First-principles data

compound & space group & system & functional & remark & result & expt. \\
\hline
Hf2Ir(112) & Pnma & - & r²SCAN & - & surface energy per unit area 2.07 J m⁻² & - \\
Ti3V3Ge5(100) & C2/m & - & the study of adsorption in HSE06+D4 (starting from r2SCAN's structures) & - & OH adsorption energy (HSE06+D4) -2.06 eV & - \\
CaPbTe2 & P4/mmm & - & r2SCAN+rVV10 & - & atomic volume 33.3 A^3/atom & - \\
La3GaTe2(103) & Fddd & - & r²SCAN & - & surface energy per unit area 0.55 J m⁻² & - \\
Mo2IrB2 & Pnnm & - & r²SCAN & - & E_form -0.43 eV per atom & - \\
enargite-type Cu3PSe4 & - & - & DD-r2SCANH with spin-orbit coupling & - & difference between the lowest direct and fundamental band gaps (E_dir − E_g) in DD-r2SCANH 0.00 eV & - \\
LiNi5Si3(0001) & P6_3/mcm & no spin & r²SCAN & perhaps lowered by a distortion & surface energy per unit area 1.49 J m⁻² & - \\
Rh36IrSn23 & R3 & - & r²SCAN & - & crystallographic density D_x 10.34 g/cm^3; decomposition energy ΔE_d (compound minus competing phases) 107 meV/atom; cohesive energy 4.93 eV per atom; electronic density of states at the Fermi level N(E_F) 0.43 per eV per atom & - \\
alpha-PbO2-type SnO2 & Pbcn & Ag on Sn's site & r2SCAN, against HSE06's band edges & - & position of the defect's donor level below E_CBM 1.63 eV; acceptor energy level E_A measured from the top of the valence band 2.03 eV; depth of the deepest CTL from the closest band edge 1.51 eV & - \\
pseudobrookite MgTi2O5 & - & - & r²SCAN & - & crystallographic density D_x 3.67 g/cm^3; decomposition energy ΔE_d (compound minus competing phases) -2 meV/atom; cohesive energy 6.43 eV per atom & density = 3.58 g/cm³ \\
kesterite Cu2ZnSiTe4(102) & - & - & r²SCAN & - & surface energy per unit area 0.43 J m⁻² & - \\
Mg5In & R32 & - & r²SCAN & - & shear modulus 18 GPa; modulus of elasticity 47 GPa & - \\
ZnInGeAs3(010) & Cm & - & r²SCAN & - & r2SCAN energy change on adsorption of NH3 without dissociation -1.21 eV & - \\
Zr3Ag4(107) & I4/mmm & - & r²SCAN & - & surface energy per unit area 1.57 J m⁻² & - \\
NaTaO3 & R3c & - & r²SCAN & - & bulk modulus 141 GPa & - \\
LiMgN & Pnma & V_{Mg}[0] defect, Mg-rich & r²SCAN & - & formation energy 4.03 eV & - \\
BaNb2V2O11 & R-3m & - & an optimally tuned hybrid (PBE-based, with a spin-orbit correction) & - & calculated lowest direct band gap minus fundamental band gap from the optimally tuned hybrid 0.00 eV & - \\
C40 NbSi2 & P6222 & - & LDA & - & bulk modulus 193 GPa & bulk modulus = 191.5 GPa (single crystal, resonant ultrasound spectroscopy) \\
Ca2NbO4 & Pbam & - & r2SCAN+rVV10 & - & E_form -3.14 eV per atom & - \\
Zr6ZnN & R-3 & - & r²SCAN & - & atomic volume 19.8 A^3/atom & - \\
MgZrGa2 & P4/mmm & - & r²SCAN & - & shear modulus 66 GPa; modulus of elasticity 160 GPa & - \\
ScFePd6 & P4/mmm & - & r²SCAN & - & atomic volume 15.0 A^3/atom & - \\
Sr3N2 & Ia-3 & - & HSE & - & calculated E_g^dir 1.22 eV & - \\
NbOsSi & Pnma & - & r²SCAN & - & atomic volume 14.9 A^3/atom & - \\